{"formula": "NaLiAl2Se4", "sg": "I-4", "xc": "r2SCAN meta-GGA", "ΔH_f [eV per atom]": -1.2}
{"formula": "Zn5NiO6", "sg": "C2/m", "xc": "DFT (PBEsol)", "magnetization M [μB per atom]": 0.2}
{"formula": "CsRb₃Te₂", "sg": "P4̄m2", "xc": "PET-OMat-S (machine-learned potential)", "c44 [GPa]": 4.40, "Poisson's ratio (Voigt–Reuss–Hill average)": 0.307, "longitudinal acoustic velocity (polycrystalline average) [km/s]": 2.305, "S-wave velocity of the polycrystalline material [km/s]": 1.216, "Θ_D (elastic) [K]": 106.3}
{"formula": "PdAuO₂", "sg": "P6₃/mmc", "xc": "PBEsol+DMFT", "long-time d-shell moment in the paramagnet (maximum over sites) [Bohr magnetons]": 0.061, "maximum short-time (τ = 0) d-shell moment [Bohr magnetons]": 0.674, "effective mass enhancement": 1.024}
{"formula": "Pd₃CuAu₂In₆", "sg": "R3̄", "xc": "DFT-LDA", "electronic DOS in a window of about ±0.4 eV centered on the Fermi energy [states/eV per atom]": 0.393, "excess enthalpy over a mechanical mixture of P3̄m1 PdAuIn₂ and P3̄m1 PdCuIn₂ [meV atom⁻¹]": 9.142}
{"formula": "Pb2Sb2O4IBr", "sg": "Pm", "xc": "SevenNet-0+D3(BJ) (machine-learned potential)", "remark": "doubtful: it relaxed to a cell whose proportions differ from the given one's by over 8%", "volume per atom [Å^3/atom]": 23}
{"formula": "Y₂ScNiCu₂Al₃", "sg": "Amm2", "xc": "DFT (PBEsol)", "ΔH_f [eV per atom]": -0.5}
{"formula": "K₂RuO₂Cl₄", "sg": "I4/mmm", "xc": "MACE-MPA-0 (machine-learned potential)", "c44 [GPa]": 3.53, "Poisson's ratio (Voigt–Reuss–Hill average)": 0.296, "longitudinal acoustic velocity (polycrystalline average) [km/s]": 2.847, "S-wave velocity of the polycrystalline material [km/s]": 1.532, "Θ_D (elastic) [K]": 167.7}
{"formula": "Zn₅SSe₂Te₂", "sg": "R3m", "xc": "PET-OMAD-S+D3(BJ) (machine-learned potential)", "remark": "without LO-TO splitting", "maximum zone-center phonon frequency (no LO-TO splitting) [cm⁻¹]": 325}
{"formula": "PtTiNb₂S₈", "sg": "P3m1", "case": "+2.4% biaxial strain in the (0001) plane", "xc": "r2SCAN+D3(BJ)", "remark": "without LO-TO splitting", "maximum zone-center phonon frequency (no LO-TO splitting) [cm⁻¹]": 383}
{"formula": "CuZr₂", "sg": "C2/m", "case": "at 7.5 GPa", "xc": "DFT (PBEsol)", "electronic DOS in a window of about ±0.2 eV centered on the Fermi energy [states/eV per atom]": 0.952}
{"formula": "ScIr₃C", "sg": "Pm3̄m", "xc": "DFT (PBEsol)", "theoretical band gap [eV]": 0.0}
{"formula": "AlB₂PAs₂", "sg": "Imm2", "xc": "r2SCAN50", "theoretical band gap [eV]": 3.5}
{"formula": "Zn2HgSbI3", "sg": "Pm", "xc": "r2SCAN meta-GGA", "remark": "without LO-TO splitting", "maximum zone-center phonon frequency (no LO-TO splitting) [cm⁻¹]": 222}
{"formula": "TiMn₃Au₈", "sg": "Immm", "xc": "MACE-MPA-0 (machine-learned potential)", "volume per atom [Å^3/atom]": 17}
{"formula": "CsVS₂", "sg": "C2/c", "xc": "DFT (PBEsol)", "longitudinal acoustic velocity (polycrystalline average) [km/s]": 3.045, "S-wave velocity of the polycrystalline material [km/s]": 1.631, "Θ_D (elastic) [K]": 176.8}
{"formula": "HP3-SiS₂", "case": "-0.8% biaxial strain in the (001) plane", "measured": "unstrained SiS2 (I-42d): volume = 21.34 Å³/atom (diffraction)", "xc": "PET-OMat-S (machine-learned potential)", "volume per atom [Å^3/atom]": 23}
{"formula": "Ni₅Al₃", "sg": "Cmmm", "xc": "PET-OMAD-S (machine-learned potential)", "incompressibility [GPa]": 172}
{"formula": "wurtzite BP", "case": "+2% uniaxial strain along [11-20]", "xc": "DFT (PBEsol)", "elastic strain energy [meV atom⁻¹]": 5.489, "uniaxial tensile stress (negative in compression) [GPa]": 7.625}
{"formula": "TaMo₂Cu₆Al₃", "sg": "Cmmm", "xc": "DFT (PBEsol)", "incompressibility [GPa]": 178}
{"formula": "Hg2Sn2BiAs3", "sg": "C2", "xc": "r2SCAN meta-GGA", "density [g cm⁻³]": 7.296, "mean NN distance [Å]": 2.657, "unit cell dimension a [Å]": 13.83, "b-axis lattice constant [Å]": 6.216, "lattice parameter c [Å]": 6.379, "∠(a, c) of the conventional cell [°]": 117.1}
{"formula": "BiNbO₄", "sg": "Cmc2₁", "xc": "DFT (PBEsol)", "remark": "doubtful", "CBM effective mass [m₀]": 0.78}
{"formula": "RuLiO₃", "sg": "Pmmm", "case": "on the lattice of RuAgO3", "xc": "r2SCAN+rVV10", "electronic DOS in a window of about ±0.2 eV centered on the Fermi energy [states/eV per atom]": 0.690}
{"formula": "Sc2C", "sg": "Fd-3m", "xc": "DFT (PBEsol)", "Poisson's ratio (Voigt–Reuss–Hill average)": 0.253, "longitudinal acoustic velocity (polycrystalline average) [km/s]": 6.876, "S-wave velocity of the polycrystalline material [km/s]": 3.955, "Θ_D (elastic) [K]": 506.3}